DFT results

With GLLB-SC, we obtain for ZnMgGeSiN4 (P1) a computed band gap of 4.54 eV.
With DFT-PBE, we obtain for AlCd2Pd (Pm) a computed band gap of 0.00 eV.
Calculations on CdI2-type hafnium disulfide with DFT-PBE yield a computed band gap of 0.83 eV. Experimentally, it has a band gap of 2.01 eV (CdI2-type layered hexagonal, single crystal, 300 K, optical absorption).
With DFT-PBE, we obtain for a D019 Co3Nb(10-10) slab (9.0 Å thick film) a computed band gap of 0.00 eV.
With DFT-PBE, we obtain for the (001) facet of InTe (indium monotelluride) (Fm-3m) (6.3 Å thick film) a computed band gap of 0.00 eV. Experiment gives bulk InTe (I4/mcm) a band gap of 0.22 eV (polycrystal, optical absorption).
Calculations on Al7P3As4 (C2) with PBE+D3 yield a computed band gap of 1.51 eV.
Calculations on the (010) facet of BiSI (bismuth sulfoiodide) (Pnma) (4.2 Å thick film) with HSE06@PBE yield a computed band gap of 2.62 eV. Experiment gives bulk BiSI (Pnma) a band gap of 1.5 eV (powder, room-temperature diffuse reflectance).
With HSE06@PBE, we obtain for an Al2GaPAs2(11-20) slab (P3m1) (4.0 Å thick film) a computed band gap of 2.60 eV.